formula  symmetry  system  method  remark  result  experiment
ZrSe2  -  free-standing 2D crystal  PBEsol  -  mean nearest-neighbor separation 2.675 Å; vertical distance between the top and bottom atoms 3.155 Å; length of lattice vector a 3.741 Å; average Zr-site bond length (6 nearest neighbors) 2.675 Å  -
Mo2S3Se  P3m1, No. 156  -  r2SCAN+rVV10  -  cell volume per atom 19 Å3/atom  -
Li2BiNbO6  R3, No. 146  -  revTPSS  doubtful: it includes the strain energy of another functional's geometry  formation energy from the elements -1.8 eV per atom  -
Cu2NiZr2F14  C2/m, No. 12  -  PBE+U  -  largest atomic spin magnetic moment 1.850 Bohr magnetons  -
ZrWO5  Pm, No. 6  -  PET-OMat-S (machine-learned potential)  -  cell volume per atom 14 Å3/atom  -
TaMoS4  P-6m2, No. 187  -  LDA  doubtful: it includes the strain energy of another functional's geometry  formation energy from the elements -1.2 eV per atom  -
GaAlNP  R3m  -  PET-OMAD-S (machine-learned potential)  -  isotropic shear modulus μ (Hill approximation) 57.40 GPa; Hill-averaged Young's modulus 147.8 GPa; C11 195.3 GPa; C12 71.06 GPa; C13 66.02 GPa; C33 251.1 GPa  -
Pb6HgZnSe8  P2/m, No. 10  -  PBE  -  formation energy from the elements -0.5 eV per atom  -
Ge3Si3N8  P-6, No. 174  -  PBE  -  electron effective mass 0.36 mₑ  -
Au3AsS3  R3m  -  r2SCAN  -  calculated smallest valence-to-conduction band gap at the same k-point 1.067 eV  -
PdNi3GeSi  Pmma, No. 51  -  PBE  -  mean density of states in a window of roughly ±0.4 eV centred on E_F 0.578 states/eV per atom  -
AuGaAl  F-43m, No. 216  cell parameters taken from CuGaAl  r2SCAN  -  C44 41.95 GPa; ν (Hill average) 0.434; longitudinal wave speed c_L in a polycrystal 5.124 km s⁻¹; polycrystalline shear wave velocity 1.746 km s⁻¹; Debye temperature derived from elastic moduli 236.1 K  -
low cristobalite (SiO2)  -  biaxial ε_∥ = +1.5%, (001) plane  r2SCAN  -  cell volume per atom 15 Å3/atom  unstrained SiO2 (P41212): volume = 14.40 Å³/atom (338 K, diffraction)
InAlPSb  R3m, No. 160  biaxial ε_∥ = +2%, (0001) plane  LDA  without LO-TO splitting  highest optical phonon frequency at Γ 413 cm⁻¹  -
SnP3  R-3m, No. 166  -  PBEsol  -  cell volume per atom 20 Å3/atom  volume = 20.65 Å³/atom (diffraction)
TaInAs  C2, No. 5  -  PET-OMat-S (machine-learned potential)  -  incompressibility 92 GPa  -
ZrMoO4  P2_1, No. 4  +1.5% uniaxial deformation along [001]  PET-OMAD-S (machine-learned potential)  -  cell volume per atom 11 Å3/atom  -
Mn2Pt2GaBi  R3m, No. 160  AFM, alternating (0001) planes  PBEsol  -  calculated band gap E_g 0.0 eV  -
FeCu3  P4/mmm  -  EAM (force field)  doubtful  cell volume per atom 12 Å3/atom  -
AgIn2Sn2  Fmm2, No. 42  -  BLYP  -  calculated band gap E_g 0.0 eV  -
NbMo3S7Se  P3m1, No. 156  under an applied pressure of 8 GPa  r2SCAN  -  mean density of states in a window of roughly ±0.4 eV centred on E_F 0.187 states/eV per atom  -
Mg5STe4  R3m, No. 160  -  PET-MAD-S 1.6 (machine-learned potential)  -  isotropic shear modulus μ (Hill approximation) 13.80 GPa; Hill-averaged Young's modulus 36.90 GPa; ν (Hill average) 0.337; longitudinal wave speed c_L in a polycrystal 3.992 km s⁻¹; polycrystalline shear wave velocity 1.979 km s⁻¹; Debye temperature derived from elastic moduli 209.8 K  -
Ba4Ti2PtO10  Cmce, No. 64  -  optB88-vdW  -  calculated smallest valence-to-conduction band gap at the same k-point 2.036 eV  -
SnZr2SiO8  Cmm2  -  PBEsol  -  ρ_calc 5.618 g/cm3; mean nearest-neighbor separation 1.918 Å; length of lattice vector a 6.563 Å; unit-cell edge length b 6.625 Å; c 6.217 Å; average Zr-site bond length (6 nearest neighbors) 2.090 Å  -